[LDA] CdZnTe2 (space group P3m1): V/N = 30.4 Å3/atom
[PET-OMAD-S (machine-learned potential)] Ag3Hg3Sn2 (space group Pmm2): formation energy = 0.03 eV/atom
[GGA-PBE] LuGa3O6 (space group Cm): lattice parameter a = 12.83 angstrom, cell parameter along the b axis = 3.207 angstrom, lattice constant c = 6.027 angstrom, theoretical density = 6.594 g/cm³, mean NN distance = 1.910 angstrom, β angle of the conventional unit cell = 102.8 °
[revPBE+D3(BJ)] K4ZnPAs (space group R3m): formation energy = -0.38 eV/atom
[GGA-PBE] bismuth telluride chloride (BiTeCl), free-standing 2D crystal: calculated direct band gap = 1.918 eV
[rigid-ion Morse (force field)] Mg2ZnO3 (space group P-3m1), +2% biaxial strain in the (0001) plane: E_strain = 7.999 meV/atom, avg. in-plane stress (+ = tension) = 6.623 GPa
[GGA-PBE] HfMo3N4 (space group P2/m), -1% biaxial strain in the (001) plane: V/N = 10.4 Å3/atom
[GLLB-SC] MgCd2ZnSe4 (space group I-4): effective mass of electrons = 0.15 m_e
[PET-OMat-S (machine-learned potential)] Sn3Ge2 (space group R-3m) (remark: doubtful: it includes the strain energy of another functional's geometry): formation energy = 0.21 eV/atom
[r²SCAN] Sc6InN7 (space group R-3m) (remark: doubtful: it includes the strain energy of another functional's geometry): formation energy = -1.88 eV/atom
[LDA+SOC] C15 KBi2 (remark: doubtful): N(E) within ~0.2 eV of EF = 0.503 states/eV per atom
[PW91] InGaCl2Br2 (space group C2/m): calculated band gap Eg = 1.83 eV
[LDA] GeSc2S2Te2 (space group R3m): calculated band gap Eg = 0.00 eV
[GGA-PBE] MoSbS3 (space group P3m1) (remark: doubtful: it includes the strain energy of another functional's geometry): formation energy = -0.09 eV/atom
[LAK] SnGeO4 (space group F-43m): effective mass of electrons = 0.33 m_e
[GGA-PBE] gallium (Ga) (space group Fm-3m): V/N = 18.8 Å3/atom [experiment: Ga (Cmcm): volume 18.68 Å³/atom (257 K, diffraction)]